Calculated properties

r²SCAN+rVV10 gives tetragonal NiCa2N2 [I4/mmm] a largest spin moment on one atom of 1.121 μB.
r²SCAN gives monoclinic Mg3RbKGeP4 [P2] (uniaxial [001] strain of -1.2%) a computed smallest direct gap of 1.640 eV.
r²SCAN predicts that TiMoCu [P4/nmm] has a formation energy of -0.2 eV per atom.
MACE-MPA-0 (machine-learned potential) gives trigonal Zn2LaSrSi2 [P-3m1] a bulk modulus of 56 GPa.
rev-vdW-DF2 gives tetragonal ZnRh2Ru [P4/mmm] a density of states within about 0.2 eV of the Fermi level of 0.696 states/eV per atom and a mean Fermi velocity of 4.407 10⁵ m/s.
r²SCAN+SOC gives C15 Al2Ca a volume of 21 Å³ per atom. Experiment gives it a volume of 21.49 Å³/atom (diffraction).
r²SCAN+D3(BJ) gives Ga2TeS [P-3m1] (+4.5% shear strain between [1-100] and [0001]) an energy relative to the unstrained cell of 1.580 meV/atom and a shear stress of 0.355 GPa.
LDA predicts that tetragonal ZnAgCuSiSe4 [I-4] has a formation energy of -0.3 eV per atom.
PBEsol gives Mg3Te2S [Cc] (+1.5% biaxial strain in the (001) plane, other dimensions held) a lowest optical phonon at the zone centre (negative if imaginary) of 44.66 cm⁻¹, a mean electronic relative permittivity of 5.298 and a long-wavelength refractive index (mean over directions) of 2.302.
AM05+SOC gives HfTiWPd [P4mm] (remark: doubtful: it includes the strain energy of another functional's geometry) a formation energy of -0.3 eV per atom.
HSE06+BSE gives rhombohedral BiLu2SbO6 [R3] (+0.5% biaxial strain parallel to (0001)) a refractive index at 589 nm with excitons of 2.377.
LDA predicts that VSnS2Se2 [P-3m1] (+2% biaxial strain in the (0001) plane) has a net magnetic moment of 0.2 μB per atom.
PBEsol predicts that trigonal ZrSn3Se8 [P-3m1] has a mean electron effective mass of 0.44 electron masses.
PBEsol gives hexagonal sodium carbide (NaC) [P-62m] a lowest optical phonon at the zone centre (negative if imaginary) of 110.4 cm⁻¹, a mean electronic relative permittivity of 2.878, a long-wavelength refractive index (mean over directions) of 1.696 and a birefringence (extraordinary less ordinary index) of 0.140.
optB86b-vdW gives orthorhombic MoMn3 [Immm] (-2.4% biaxial strain parallel to (001)) a net magnetic moment of 0.7 μB per atom.
mTASK gives orthorhombic BiLi4K2Sb [Pmm2] (uniaxial [001] strain of -2.25%) a computed smallest direct gap of 3.275 eV.